1. ordered Ge0.125Si0.875 (Cmm2), (010) slab, 14.2 Å film, hydrogen-capped: DFT (PBE) surface energy referenced to the bulk and molecular H2 0.435 J m-2
2. PdAl (P213): DFT (PBE) calculated band gap 0.0 eV
3. MgAl2 (I41/amd), Zn substituting for Al, under +1.5% of biaxial strain in the (001) plane, 1 in 16: DFT (PBEsol) ΔE_sub 0.0 eV
4. NbSnS2 (P63/mmc), substitutional Se on the S site, 1 in 16: r2SCAN meta-GGA (remark: doubtful) electronic density of states near the Fermi level (within about 0.4 eV) 0.324 states/eV per atom
5. CdSnO3 (C2/m): LAK calculated band gap 1.3 eV; vs measured: CdSnO3 (Pnma): band gap 3.0 eV (powder)
6. Ba3Al2Si2 (Immm), (010) slab, 12.8 Å film: r2SCAN meta-GGA electronic density of states near the Fermi level (within about 0.2 eV) 0.574 states/eV per atom
7. SnPbSeTe (P4/nmm), (100) slab, 6.6 Å film: DFT (PBEsol) (remark: doubtful: the gap is so narrow that the bands may be crossed or inverted) calculated lowest direct bandgap 0.469 eV
8. GeBiSb3Te7 (P3m1), substitutional Si on the Sb site (site 3 of 3), 1 in 9: DFT-LDA calculated HOMO-LUMO gap 0.000 eV
9. Cs3Sn2PbBr9 (P-3m1): HSE06 hybrid DFT calculated band gap 1.1 eV
10. ZnHfSb2 (R3m), neutral Cu interstitial, 28-atom cell: mBJ (remark: doubtful) total spin moment ms of the cell 0.000 μ_B, largest local magnetic moment (spin contribution) 0.001 μ_B
11. TaGa3, (100) film, about 10 Å thick: revPBE electronic density of states near the Fermi level (within about 0.2 eV) 0.428 states/eV per atom
12. ZrMo2N3 (Cmc21): MACE-MPA-0 (machine-learned potential) (remark: without LO-TO splitting) highest Γ-point phonon frequency 574 1/cm
13. SnC (I-4m2), substitutional In on the Sn site, under -1.5% of biaxial strain in the (001) plane, 1 in 16: DFT (PBEsol) cell length a 3.502 Å, lattice constant c 5.133 Å, average distance from the dopant site to its 4 nearest neighbors 2.210 Å, per-atom volume change ΔV/V0 0.158 %
14. WSiC2 (P63mc), neutral Si-on-C antisite defect (next to 3 Si and 1 W), 32-atom cell: AM05 electronic density of states near the Fermi level (within about 0.4 eV) 0.438 states/eV per atom
15. ordered In0.5Al0.5P0.5As0.5 (R3m), substitutional Sn on the In site, 1 in 7: SevenNet-l3i5 (machine-learned potential) ΔE_sub 0.4 eV
16. Ta4CN (P-3m1), substitutional Mo on the Ta site (next to 3 C), 1 in 16: r2SCAN meta-GGA electronic density of states near the Fermi level (within about 0.4 eV) 0.361 states/eV per atom
17. LaCu2In, (110)-oriented slab, about 7 Å thick, with Au for the outermost In: revPBE calculated band gap 0.0 eV
18. TaMoCN (P-6m2): PET-MAD-S 1.6 (machine-learned potential) formation energy -0.6 eV per atom
19. BiI3-type FeCl3, two-dimensional structure, 2 layers: DFT-LDA (remark: not the ground state) valence band maximum below the vacuum level 7.1 eV
20. TiSiC2 (R3m), (11-20) slab, 9.6 Å film: DFT (PBE) electron affinity χ 3.5 eV
21. CaSn3Te4 (Pm-3m): DFT (PBEsol) crystallographic density Dx 6.023 g/cm^3, mean nearest-neighbour distance 3.150 Å, cell length a 6.299 Å, average distance between Sn and its 6 nearest neighbours 3.150 Å, average distance between Ca and its 6 nearest neighbours 3.150 Å
22. BaNiS2 (P4/nmm): DFT (PBE) formation energy -1.2 eV per atom
23. MgSnN2 (P-6m2), (11-20) slab, 7.5 Å film: DFT-LDA electron work function 5.0 eV
24. CuAu-ordered Ga2AsP (P-4m2): DFT (PBEsol) B0 77 GPa
25. ordered Ga0.5Al0.5P0.5Sb0.5 (R3m), (11-20) slab, 6.2 Å film: SevenNet-l3i5 (machine-learned potential) surface formation energy 0.5 J m-2
26. C15 HfZn2: r2SCAN meta-GGA electronic density of states near the Fermi level (within about 0.4 eV) 0.867 states/eV per atom
27. TiO2 (P42/nmc): DFT (PBEsol) cell length a 3.366 Å, lattice constant c 5.120 Å, crystallographic density Dx 4.573 g/cm^3, mean nearest-neighbour distance 1.891 Å, average distance between Ti and its 4 nearest neighbours 1.891 Å; vs measured: TiO2 (tetragonal): density 4.25 g/cm³ (theoretical (fully dense))
28. GeSiN2O (P21): DFT (PBE) formation energy -1.1 eV per atom
29. CdHg2SeTe2 (P3m1), substitutional Sb on the Se site, 1 in 4: PBE+D3 (remark: doubtful) total spin moment ms of the cell 0.235 μ_B, largest local magnetic moment (spin contribution) 0.050 μ_B
30. NaCl-type YAs, substitutional Te on the As site, 1 in 16: rSCAN electronic density of states near the Fermi level (within about 0.4 eV) 0.119 states/eV per atom
31. SrSnS2 (P21/c): r2SCAN meta-GGA cell length a 5.977 Å, cell length b 11.89 Å, lattice constant c 6.026 Å, crystallographic density Dx 4.209 g/cm^3, mean nearest-neighbour distance 2.700 Å, interaxial angle β in the conventional cell 94.86 degrees
32. K2NiF4-type Cs2CdCl4, (100) slab, 10.8 Å film: DFT (PBE) mean nearest-neighbour distance 2.871 Å, separation of the film's two opposite outermost atomic planes 8.695 Å, minimum interatomic distance 2.522 Å